Calculated properties

GGA-PBEsol run on HfIrGe [P-6m2] finished: ρλ perpendicular to the c-axis = 14.68 10⁻¹⁶ Ω m², product of resistivity and electron mean free path along the c direction = 6.288 10⁻¹⁶ Ω m², isotropic Poisson ratio (VRH) = 0.306, speed of sound (longitudinal, polycrystalline) = 4.635 km/s, aggregate shear-wave velocity V_S = 2.451 km/s, Debye temperature from elastic constants = 322.6 K; vs experiment: HfIrGe (Pnma): Debye temperature 301 K (polycrystal, calorimetric, T^3 term of low-temperature specific heat)
AM05 run on Li3Cl2At [Imm2, no. 44] (remark: doubtful) finished: m_h* (harmonic average over directions) = 0.813 m_0
HSE06 run on Ag5Pt [P4/mmm, no. 123] (remark: doubtful: it includes the strain energy of another functional's geometry) finished: heat of formation = 0.0 eV atom⁻¹
r²SCAN run on PdGeTe [Pmn21, no. 31] finished: a = 3.919 Å, unit cell dimension b = 5.264 Å, length of lattice vector c = 6.346 Å, density = 7.778 g/cm3, average distance from each atom to its closest neighbor = 2.560 Å
vdW-DF-C09 run on InAg3Mg4 [P4/mmm, no. 123] finished: density of states within about 0.2 eV of the Fermi energy = 0.261 states/eV per atom
GGA-PBEsol run on Al2SrSe4 [I422, no. 97] finished: polycrystalline shear modulus in the Voigt-Reuss-Hill approximation = 21.47 GPa, Hill-averaged Young's modulus = 53.37 GPa, C11 = 50.76 GPa, C12 = 21.93 GPa, C13 = 19.07 GPa
HSE06 run on AlLa2SrC [P4/mmm, no. 123], on the lattice of SrLa2AlO finished: density of states within about 0.2 eV of the Fermi energy = 0.849 states/eV per atom
r²SCAN run on CsRbLi4Cl6 [C2/m] finished: a = 6.842 Å, unit cell dimension b = 12.41 Å, length of lattice vector c = 6.839 Å, density = 2.666 g/cm3, average distance from each atom to its closest neighbor = 2.562 Å, angle between the a and c axes of the conventional cell = 100.3 deg
PET-OMat-S (machine-learned potential) run on PtYGe3 [I4mm, no. 107] (remark: without LO-TO splitting) finished: top zone-centre optical mode = 247 1/cm
HSE06 run on AlGaB2P4 [Amm2, no. 38], -2% biaxial strain in the (001) plane finished: a = 3.413 Å, unit cell dimension b = 6.820 Å, length of lattice vector c = 10.49 Å, density = 3.294 g/cm3, average distance from each atom to its closest neighbor = 2.090 Å, shortest bond length from P to its first coordination sphere = 2.022 Å
rMGGAC run on BaZnSi2N4 [I-4] finished: calculated energy gap = 1.3 eV
PET-MAD-S 1.6 (machine-learned potential) run on Sr2AgAu4Sb3 [P-4m2], on the lattice of Ba2AgAu4Sb3 finished: frequency of the lowest Γ-point optical mode (negative values denote imaginary frequencies) = -26.82 1/cm
optB88-vdW run on SnCdPb2Te4 [R3m, no. 160] finished: calculated energy gap = 0.4 eV
GGA-PBEsol run on Zn2SSe [P-4m2] finished: calculated energy gap = 1.6 eV
PET-OMAD-S (machine-learned potential) run on ordered Ba0.375Sr0.625Sn2 [Pm, no. 6] finished: volume per atom = 32 Å^3/atom
LDA run on IrBaF6 [R-3m, no. 166], -0.75% biaxial strain in the (11-20) plane finished: density of states within about 0.2 eV of the Fermi energy = 0.951 states/eV per atom, spin polarisation in the vicinity of the Fermi level = -92.14 %, maximum atom-resolved spin moment = 0.677 μ_B
HSE06 run on Ba2SrAs2 [P-3m1] finished: m_h* (harmonic average over directions) = 0.382 m_0, mixing energy relative to Sr3As2 and Ba3As2 in the P-3m1 structure = 31.86 meV per atom
r²SCAN run on Ga4AlN4As [I-4m2], at 5 GPa finished: a = 3.307 Å, length of lattice vector c = 23.07 Å, density = 5.751 g/cm3, average distance from each atom to its closest neighbor = 1.984 Å, shortest bond length from Ga to its first coordination sphere = 1.964 Å, longest Ga bond length in the first coordination shell = 1.968 Å
GGA-PBEsol run on SnZnCa [P63/mmc, no. 194], on the lattice of BaZnSn (remark: doubtful) finished: ρ(300 K) = 211 μΩ-cm
SevenNet-l3i5 (machine-learned potential) run on AuLaS2 [Pnnm, no. 58] finished: polycrystalline shear modulus in the Voigt-Reuss-Hill approximation = 12.97 GPa, Hill-averaged Young's modulus = 35.49 GPa, isotropic Poisson ratio (VRH) = 0.368, speed of sound (longitudinal, polycrystalline) = 3.135 km/s, aggregate shear-wave velocity V_S = 1.432 km/s, Debye temperature from elastic constants = 161.7 K
SevenNet-0 (machine-learned potential) run on TaTi2ZrN4 [P2/m, no. 10] finished: bulk elastic modulus = 273 GPa
r²SCAN+rVV10 run on Pb2S3 [R-3m, no. 166], on the lattice of Sn2S3 (remark: without LO-TO splitting) finished: top zone-centre optical mode = 263 1/cm
r²SCAN run on ordered TaW0.5Mo1.5 [Amm2, no. 38] finished: volume per atom = 16 Å^3/atom
GGA-PBEsol run on AgLiBeGeS4 [I-4, no. 82] finished: C33 = 96.55 GPa, C44 = 28.05 GPa, isotropic Poisson ratio (VRH) = 0.318, speed of sound (longitudinal, polycrystalline) = 5.182 km/s, aggregate shear-wave velocity V_S = 2.680 km/s, Debye temperature from elastic constants = 337.6 K
GGA-PBEsol run on CrV3Zr4Ge4 [C2/m, no. 12] finished: frequency of the lowest Γ-point optical mode (negative values denote imaginary frequencies) = -26.84 1/cm
HSE12s run on HfMnGe [P-62m] finished: density of states within about 0.4 eV of the Fermi energy = 0.288 states/eV per atom, spin polarisation in the vicinity of the Fermi level = -47.32 %, maximum atom-resolved spin moment = 4.134 μ_B
GGA-PBEsol run on LaSi3Ge2 [Imm2] finished: volume per atom = 19 Å^3/atom
r²SCAN run on YRbS2 [P-3m1, no. 164] finished: volume per atom = 28 Å^3/atom; vs experiment: YRbS2 (R-3m): volume 26.95 Å³/atom (302 K, diffraction)
LDA run on V4As2CN [P-3m1] finished: heat of formation = -0.8 eV atom⁻¹
HSE03 run on InGaAl2N4 [I-42m], -1.2% biaxial strain in the (001) plane finished: calculated energy gap = 2.9 eV
HSE06 run on Ti2Ba3S6 [I4/mmm, no. 139], -1% biaxial strain in the (001) plane (remark: doubtful: the run may have ended in a false, metastable or unconverged electronic or spin state) finished: net spin moment = 0.1 μ_B/atom
HSE06+D3 run on HCl [Cmc21], at 1 GPa finished: calculated smallest direct gap = 7.379 eV